Calculated properties

WMo3N4 (P63mc, No. 186), at 5 GPa by r²SCAN+SOC => atomic volume 9.9 Å^3/atom
MnPt5Ni6 (P4/mmm, No. 123), -1% (001) biaxial strain by PET-OMat-S (machine-learned potential) => strain energy 1.984 meV atom⁻¹, mean in-plane stress σ∥ (positive = tensile) -2.495 GPa
CsRbMg2I6 (P-6m2, No. 187) by PET-MAD-S 1.6+D3(BJ) (machine-learned potential) => GH 8.32 GPa, aggregate Young's modulus Y (VRH) 21.43 GPa, c11 34.18 GPa, c12 11.28 GPa, c13 5.69 GPa, c33 37.58 GPa
TaNbN2 (Imm2) by rSCAN (remark: doubtful: it includes the strain energy of another functional's geometry) => E_form -1.39 eV/atom
Ta2NbCN2 (P3m1, No. 156) by PET-OMAD-S (machine-learned potential) => minimum optical phonon frequency ω_min at the Γ point (imaginary modes negative) 108.2 cm^-1
In3GaP4 (Pmm2, No. 25) by HSE06@PBE => theoretical lowest direct band-gap energy E_dir 1.564 eV [observed: In0.75Ga0.25P (P63mc): band gap 1.6 eV (nanostructure, 10 K, photoluminescence assigned to band-to-band emission)]
SrPSe3 (P21/c, No. 14), +1.5% (001) biaxial strain by HSE06@PBE => theoretical electronic band gap 3.01 eV
InGaAl2O6 (R3), +1.2% uniaxial strain along [0001] by PBEsol => strain averaged over the two transverse directions -0.231 %